Task: estimate the DFT (r2SCAN) result for orthorhombic LaRhPdAu (Pmmm).
Answer: electrical resistivity at 300 K 13.7 uOhm cm

Q: What does r2SCAN-L give for monoclinic CoZnSi (P2_1/m) (keeping the CoAlSi lattice)?
A: The calculated band-gap energy is 0.00 eV.

Q: What does HSE06+D3 give for triclinic HHgCl3 (P-1) (3 GPa)?
A: The lattice constant a is 3.809 Å, the b lattice parameter is 7.043 Å, the lattice parameter c is 8.419 Å, the ρ is 4.726 g/cm^3, the average nearest-neighbour interatomic distance is 1.893 Å and the distance from chlorine to the closest atom in its first coordination shell is 1.297 Å.

Measurements on unstrained Fe3Ge (Fm-3m) find a saturation moment per atom of 1.323 μB (saturation magnetisation).
Task: estimate the hybrid DFT (HSE06) result for cubic Fe3Ge (Fm-3m) (biaxially strained by +3% in the (110) plane) (remark: doubtful: the cells may be in different spin or electronic states, so their differences needn't come from the stated change).
Answer: total magnetic moment per atom 2.09 μB/atom

Task: estimate the DFT (PBEsol) result for PtZnAg2 (P4mm).
Answer: electrical resistivity at 300 K 3.8 uOhm cm

When BaCu2S2 (Pnma) is measured, the volume is 19.67 Å³/atom (diffraction).
Task: estimate the hybrid DFT (HSE06) result for trigonal BaCu2S2 (P-3m1).
Answer: volume per atom 20.5 Å3/atom

Q: What does hybrid DFT (HSE06) give for trigonal NaLiMgSe2 (P3m1)?
A: The calculated minimum direct energy gap is 3.130 eV.

Task: estimate the HSE06+D3 result for SiH3Br (Cmc21) (at 3 GPa).
Answer: lowest zone-centre optic mode frequency (negative when imaginary) 53.26 cm-1

Q: What does DFT-LDA give for CsRbK4Te2H2 (I4/mmm)?
A: The incompressibility is 19 GPa.

Q: What does DFT (PBEsol) give for Ir2MgAl (P4/mmm)?
A: The lowest zone-centre optic mode frequency (negative when imaginary) is 118.0 cm-1.

In experiments on CsCd4As3 (P4/mmm), the volume is 27.29 Å³/atom (200 K, diffraction).
Q: What does SCAN+rVV10 give for tetragonal CsCd4As3 (P4/mmm)?
A: The volume per atom is 27.3 Å3/atom.

Q: What does HISS give for LiSi2P3 (Imm2)?
A: The calculated band-gap energy is 1.01 eV.

Task: estimate the HSE03 result for trigonal ordered In0.25Al0.75N (P3m1) (16 GPa).
Answer: calculated minimum direct energy gap 2.518 eV

Task: estimate the DFT-LDA result for trigonal CsRb2I3 (P-3m1) (remark: without LO-TO splitting).
Answer: highest-frequency Γ mode without LO–TO splitting 101 cm-1

Task: estimate the DFT (PBEsol) result for tetragonal TiAuSi2 (P4/mmm).
Answer: electronic DOS in a window of about ±0.2 eV centered on the Fermi energy 0.564 states/eV per atom, average Fermi velocity 3.922 10⁵ m/s, intraband plasma frequency ωp (isotropic average) 5.015 eV, Drude plasma frequency for light polarized in the basal plane 4.730 eV, Drude ħω_p (c-axis component) 5.540 eV and directionally averaged resistivity–mean free path product 11.83 10⁻¹⁶ Ω m²

Q: What does DFT (PBEsol) give for tetragonal ScMnAsO (P4/nmm) (remark: without LO-TO splitting)?
A: The highest-frequency Γ mode without LO–TO splitting is 556 cm-1.